PBE gives trigonal Cd₃PbS₃Se (space group P3m1) (remark: without LO-TO splitting) a highest optical phonon frequency at Γ of 277 1/cm.
r2SCAN gives Hg3S2Te (space group P3m1) (remark: doubtful: it includes the strain energy of another functional's geometry) a heat of formation of -0.17 eV per atom.
PBE predicts that tetragonal CuBiOTe (space group P4/nmm) ((001)-plane biaxial strain: +0.5%) (remark: doubtful) has a mean density of states in a window of roughly ±0.2 eV centred on EF of 0.092 states/eV per atom.
PBEsol gives a free-standing 2D crystal of HfVSe₄ (uniaxially strained by -0.5% along a shortest lattice vector) an in-plane transverse strain of 0.085 %.
r2SCANh predicts that orthorhombic Ta₂O₅ (tantalum(V) oxide) (space group Pmmn) has a calculated smallest direct gap of 3.965 eV. As measured, Ta2O5 (Amm2) has a band gap of 4.0 eV (powder, diffuse reflectance).
rev-vdW-DF2 predicts that trigonal AgSb₂AlTe₅ (space group P3m1) has a volume per atom of 28.8 Å^3/atom.
r2SCAN+rVV10 gives orthorhombic Sn₂SbTaO₆ (space group Amm2) a reciprocal of the direction-averaged inverse hole effective mass of 0.608 m_0.
rev-vdW-DF2 gives orthorhombic H (hydrogen) (space group Cmmm) an energy relative to the I4/mmm phase of 3.68 meV per atom.